Computed values

Compound  Symmetry  Functional  Remark  Highest zone-center phonon [cm⁻¹]  measured
cubic perovskite barium zirconate  -  DFT-r2SCAN  without LO-TO splitting  495  highest zone-centre phonon 516 cm⁻¹ (cubic perovskite, single crystal, infrared reflectivity with Kramers-Kronig analysis)
Ti7O13  P-1  r2SCAN+U  without LO-TO splitting  809  -
triclinic iron vanadate  -  r2SCAN+U  without LO-TO splitting  1007  -
Ti7ScNaO16  No. 25  B3LYP  without LO-TO splitting  794  -
titanium disulfide  No. 194  HSE06+D3  without LO-TO splitting  442  -
gadolinium stannate  No. 227  DFT-r2SCAN  without LO-TO splitting  733  highest zone-centre phonon 741 cm⁻¹ (Raman)
lead titanate  No. 148  r2SCANh  without LO-TO splitting  712  PbTiO3 (tetragonal, P4mm): highest zone-centre phonon 794 cm⁻¹ (single crystal, A1(LO3) mode, Raman)
AlMn2Na5F12  No. 2  r2SCAN+U  without LO-TO splitting  643  -
In2Al3As5  I-4m2  r2SCANh  without LO-TO splitting  380  -
Al3AuPd2Ti3Li2  No. 44  B3LYP  without LO-TO splitting  433  -
Sn2LiKTe3  No. 194  r2SCANh  without LO-TO splitting  370  -
Cr2Ti3GeO11  P-1  r2SCAN+U  without LO-TO splitting  807  -